First-principles data

BeFeSiO4 (space group #148) | r2SCAN+U | atomic volume 10.6 Å^3/atom
MgO (space group F-43m) | r²SCAN | atomic volume 11.9 Å^3/atom; vs measured: MgO (Fm-3m): volume = 9.33 Å³/atom (298 K, diffraction)
La2Lu5Pd4 (space group #139) | r²SCAN | atomic volume 23.9 Å^3/atom
SrCaAg2As2 (space group #164) | rev-vdW-DF2 | atomic volume 23.3 Å^3/atom
Tb3ZrS6 (space group Pnnm) | r2SCAN+rVV10 | atomic volume 20.9 Å^3/atom
TbFe4As3 (space group #12) | r²SCAN | atomic volume 17.0 Å^3/atom
La4MgRu (space group #216) | r²SCAN | atomic volume 30.6 Å^3/atom
SrAgHfTaO6 (space group #4) | r²SCAN | atomic volume 12.9 Å^3/atom
CuBe2AlO4 (space group #164) | r²SCAN | atomic volume 8.3 Å^3/atom
W3N (space group #167) | r²SCAN | atomic volume 13.2 Å^3/atom
MgNb6O16 (space group #8) | r²SCAN | atomic volume 11.9 Å^3/atom
Hf3ZrO (space group P3m1) | GGA-PBEsol | atomic volume 18.0 Å^3/atom
Bi3Mg2Sb3O14 (space group #1) | r²SCAN | atomic volume 13.0 Å^3/atom
ordered Sn0.5Ge0.5S (space group #160) | r²SCAN | atomic volume 27.5 Å^3/atom
HgAl2Se2 (space group #166) | r2SCAN+rVV10 | atomic volume 26.0 Å^3/atom
Pd2PoTe (space group #187) | GGA-PBEsol | atomic volume 21.9 Å^3/atom
BaSr3Er2Nb2O12 (space group #8) | r2SCAN+rVV10 | atomic volume 14.1 Å^3/atom
Cs3Al3OSe4S (space group #2) | r²SCAN | atomic volume 33.0 Å^3/atom
CaRu4B4 (space group #86) | GGA-PBEsol | atomic volume 12.1 Å^3/atom
Lu2O2(O2) (space group #12) | r²SCAN | atomic volume 12.1 Å^3/atom
KNaPbCd3O6 (space group #151) | r²SCAN | atomic volume 13.7 Å^3/atom
CsGeBi (space group #14), nonmagnetic calculation | r²SCAN | atomic volume 45.0 Å^3/atom
SrRu2O6 (space group P-31m) | r²SCAN | atomic volume 13.8 Å^3/atom
CaAl2Si2As2 (space group #166) | r²SCAN | atomic volume 22.2 Å^3/atom